DFT results

Crystal; Space group; Case; Theory; Computed band-gap energy [eV]; observed
tetragonal Ba2BiNbO6; I4/m, #87; on the lattice of Ba2TlNbO6; HSE06 hybrid DFT; 3.1; Ba2BiNbO6 (double perovskite, R-3): band gap 2.8 eV (film, 300 K, UV-vis-NIR absorption)